Calculations on CdGeP2 (P-4m2) with SevenNet-0 (machine-learned potential) yield an atomic volume of 23.2 Å³/atom. Measurements on CdGeP2 (I-42d) find a volume of 22.15 Å³/atom (diffraction).